Calculated properties

zinc selenide (uniaxial [111] strain of -1.5%) was studied in PBEsol (remark: without LO-TO splitting), where its highest phonon wavenumber at q = 0 (without LO–TO splitting) equals 215 cm^-1. In the lab, unstrained ZnSe (zinc blende, F-43m) shows a highest zone-centre phonon of 205 cm⁻¹ (powder, 300 K, Raman scattering).
Within HISS, Cd₃ZnS₂Se₂ [R3m] (remark: without LO-TO splitting) is found to have a highest phonon wavenumber at q = 0 (without LO–TO splitting) of 326 cm^-1.
Within r2SCAN, indium tantalate [Cmmm] (same cell size and shape as GaTaO₄) (remark: without LO-TO splitting) is found to have a highest phonon wavenumber at q = 0 (without LO–TO splitting) of 969 cm^-1. In the lab, unstrained InTaO4 (P2/c) shows a highest zone-centre phonon of 829 cm⁻¹ (powder, Raman scattering).
Nb2TiSiC4 [P3m1] (+2.4% uniaxial strain along [11-20], other dimensions held) was studied in PBEsol (remark: without LO-TO splitting), where its highest phonon wavenumber at q = 0 (without LO–TO splitting) equals 683 cm^-1.
Within HSE06, Zr₄CdGa [I422] (uniaxial [110] strain of +1%) (remark: without LO-TO splitting) is found to have a highest phonon wavenumber at q = 0 (without LO–TO splitting) of 270 cm^-1.
rhombohedral tungsten disulfide ([11-20]–[0001] shear strain: +6.75%) was studied in GFN1-xTB (tight binding) (remark: doubtful: it relaxed to a cell whose proportions differ from the given one's by over 8%; without LO-TO splitting), where its highest phonon wavenumber at q = 0 (without LO–TO splitting) equals 445 cm^-1. When unstrained WS2 (P63/mmc) is measured, the highest zone-centre phonon is 438.3 cm⁻¹ (powder, 300 K, infrared reflectance).
W₂S [P4/nmm] was studied in r2SCAN+D3(BJ) (remark: without LO-TO splitting), where its highest phonon wavenumber at q = 0 (without LO–TO splitting) equals 299 cm^-1.
Mg2SnHg3Se3Te3 [Cm] (on the lattice of Mg2ZnHg3Se3Te3) was studied in r2SCAN (remark: without LO-TO splitting), where its highest phonon wavenumber at q = 0 (without LO–TO splitting) equals 309 cm^-1.
Within PBEsol, Ga₃Al₂As₃P₂ [Cm] (remark: without LO-TO splitting) is found to have a highest phonon wavenumber at q = 0 (without LO–TO splitting) of 427 cm^-1.
C15 NbCr2 [Fd-3m] (+1.5% biaxial strain in the (001) plane) was studied in MACE-MPA-0 (machine-learned potential) (remark: without LO-TO splitting), where its highest phonon wavenumber at q = 0 (without LO–TO splitting) equals 296 cm^-1.
Within r2SCAN+D3(BJ), In3N2 [R-3m] (remark: without LO-TO splitting) is found to have a highest phonon wavenumber at q = 0 (without LO–TO splitting) of 473 cm^-1.
full-Heusler TiNi₂Sn was studied in PBEsol (remark: without LO-TO splitting), where its highest phonon wavenumber at q = 0 (without LO–TO splitting) equals 216 cm^-1.
cadmium oxide [Fm-3m] was studied in HSE06 (remark: without LO-TO splitting), where its highest phonon wavenumber at q = 0 (without LO–TO splitting) equals 249 cm^-1. In the lab, CdO (Fm-3m) shows a highest zone-centre phonon of 262 cm⁻¹ (rocksalt, infrared measurements).
Within PET-MAD-S 1.6 (machine-learned potential), Ag₂CdGeSe₂Te₂ [C2] (uniaxial [010] strain of -1%) (remark: without LO-TO splitting) is found to have a highest phonon wavenumber at q = 0 (without LO–TO splitting) of 246 cm^-1.
PtTe2 [P-3m1] was studied in r2SCAN (remark: without LO-TO splitting), where its highest phonon wavenumber at q = 0 (without LO–TO splitting) equals 168 cm^-1.
Within r2SCAN, TiPSe [Immm] (remark: without LO-TO splitting) is found to have a highest phonon wavenumber at q = 0 (without LO–TO splitting) of 370 cm^-1.
Sc₂Ni₂Ge [Immm] was studied in HSE06 (remark: without LO-TO splitting), where its highest phonon wavenumber at q = 0 (without LO–TO splitting) equals 271 cm^-1.
Ca₂CuO₂Br [R-3m] was studied in PET-OMAD-S+D3(BJ) (machine-learned potential) (remark: without LO-TO splitting), where its highest phonon wavenumber at q = 0 (without LO–TO splitting) equals 654 cm^-1.
Cd₂HgSeTe₂ [Cm] ([001]–[010] shear strain: +1.12%) was studied in PET-OMat-S (machine-learned potential) (remark: without LO-TO splitting), where its highest phonon wavenumber at q = 0 (without LO–TO splitting) equals 162 cm^-1.
Within rVV10, V₃S₅Se [P3m1] (same cell size and shape as Mo₃S₅Se) (remark: without LO-TO splitting) is found to have a highest phonon wavenumber at q = 0 (without LO–TO splitting) of 398 cm^-1.
Within PBEsol, ordered Cs₀.₅Na₀.₅S [Imm2] (remark: without LO-TO splitting) is found to have a highest phonon wavenumber at q = 0 (without LO–TO splitting) of 476 cm^-1.
MgCdZn₅Te₇ [R3m] was studied in PBEsol (remark: without LO-TO splitting), where its highest phonon wavenumber at q = 0 (without LO–TO splitting) equals 286 cm^-1.
Within PBEsol, Ca₂PdAu [Amm2] (remark: without LO-TO splitting) is found to have a highest phonon wavenumber at q = 0 (without LO–TO splitting) of 200 cm^-1.
Within PBEsol, ordered Cs₀.₇₅Rb₀.₂₅Br [Cmmm] (remark: without LO-TO splitting) is found to have a highest phonon wavenumber at q = 0 (without LO–TO splitting) of 87 cm^-1.
CrPb₂ [P6₂22] was studied in SevenNet-l3i5 (machine-learned potential) (remark: not the ground state; without LO-TO splitting), where its highest phonon wavenumber at q = 0 (without LO–TO splitting) equals 111 cm^-1.
Pt₃Mg₂Cu [P-3m1] was studied in r2SCAN (remark: without LO-TO splitting), where its highest phonon wavenumber at q = 0 (without LO–TO splitting) equals 327 cm^-1.
Within rVV10, CaAgSeCl [R-3m] (biaxially strained by +3% in the (0001) plane) (remark: without LO-TO splitting) is found to have a highest phonon wavenumber at q = 0 (without LO–TO splitting) of 228 cm^-1.
Within HSE06, cesium hexafluoroosmate(V) [R-3] (remark: without LO-TO splitting) is found to have a highest phonon wavenumber at q = 0 (without LO–TO splitting) of 692 cm^-1.
Within r2SCAN+D3(BJ), yttrium niobate [Cmmm] (remark: without LO-TO splitting) is found to have a highest phonon wavenumber at q = 0 (without LO–TO splitting) of 802 cm^-1. Experimentally, YNbO4 (M fergusonite (monoclinic), C2/c) has a highest zone-centre phonon of 832 cm⁻¹ (Raman-active modes only, Raman spectroscopy).
C2BrNO [P-1] (at 4.5 GPa) was studied in rVV10 (remark: without LO-TO splitting), where its highest phonon wavenumber at q = 0 (without LO–TO splitting) equals 2217 cm^-1.
La₂Br₄ICl [Amm2] (under 1 GPa) was studied in r2SCAN (remark: without LO-TO splitting), where its highest phonon wavenumber at q = 0 (without LO–TO splitting) equals 209 cm^-1.
Within PBEsol, GaAl₂SbAs₂ [Imm2] (remark: without LO-TO splitting) is found to have a highest phonon wavenumber at q = 0 (without LO–TO splitting) of 347 cm^-1.